DFT results

formula, space group, functional, remark, result, expt.
AsSeI, P21/c, revPBE+D3, -, cell volume per atom 27.1 Å3/atom, volume = 30.09 Å³/atom (diffraction)
tetragonal B4 Nd1, "P4/mbm, tetragonal", r2SCAN+rVV10, -, formation energy from the elements -0.65 eV atom⁻¹, "formation enthalpy = -266 kJ/mol (give or take 0.016, at 298 K)"
alpha-SrAl2O4, -, HSE06, -, formation energy from the elements -3.17 eV atom⁻¹, "formation enthalpy = -554.98 kcal/mol, or -3.438 eV/atom (298 K)"
orthorhombic Nd1 O3 Sc1, "Pnma, orthorhombic", LDA, -, shear modulus (isotropic average) 89.9 GPa; tensile modulus (isotropic) 233 GPa; aggregate Poisson's ratio 0.293; stiffness matrix element C11 300 GPa; stiffness matrix element C12 126 GPa; stiffness matrix element C13 147 GPa, -
monoclinic B4 C1, "Cm, monoclinic", PBE, "in the model cell's axes, which needn't be the real crystal's", stiffness matrix element C11 497 GPa; stiffness matrix element C12 98.8 GPa; stiffness matrix element C13 92.8 GPa; stiffness matrix element C33 549 GPa; stiffness matrix element C44 202 GPa; stiffness matrix element C66 185 GPa, -
cubic Gd1 N1, "Fm-3m, cubic", vdW-DF-cx, -, cell volume per atom 15.1 Å3/atom, volume = 15.62 Å³/atom (diffraction)
orthorhombic Ni1 Si3 Y1, "Cmmm, orthorhombic", r2SCAN, -, formation energy from the elements -0.71 eV atom⁻¹, -
cubic Na2 Te1, "Fm-3m, cubic", vdW-DF-cx, -, cell volume per atom 32.7 Å3/atom, volume = 32.42 Å³/atom (diffraction)